formula & space group & system & method & remark & computed bandgap [eV] & lab value \\
\hline
Y2FeZnC (yttrium iron zinc carbide) & P4/mmm & +3.6% strain along [110], no Poisson relaxation & HSE12s & - & 0.00 & - \\
NaLi4NBr2 & R-3m & - & PBE0-1/3 & - & 3.85 & - \\
Ta5Mo2 intermetallic & R-3m & - & PBEsol & - & 0.00 & - \\
TaV2N3 & R32 & - & LDA & - & 0.00 & - \\
cubic GeTe & Fm-3m & - & PBEsol0 & - & 0.92 & GeTe (amorphous): optical gap = 0.7 eV (298 K, Tauc gap) \\
SnGe (tin germanide) & P3m1 & - & WC & - & 0.00 & - \\
Li6YLuAs4 (lithium yttrium lutetium arsenide) & C2/m & - & WC & doubtful: the gap is so narrow that the bands may be crossed or inverted & 0.09 & - \\
anatase-type zirconium dioxide & - & -1.2% isotropic strain within the (110) plane & CAM-B3LYP & - & 8.72 & unstrained ZrO2 (P21/c): band gap = 5.5 eV \\
Ga3AlP3Sb & Amm2 & on the lattice of Ga3AlP3As & M08-HX & - & 2.97 & - \\
CdHg2ZnTeS3 & Amm2 & - & vdW-DF3-opt2 & - & 0.00 & - \\
MgCdMn4Te6 & P3m1 & on the lattice of MgCdZn4Te6 & MS0 & - & 0.49 & - \\
Cs4ClBr3 & Pm-3m & - & r²SCAN+SOC & - & 4.83 & - \\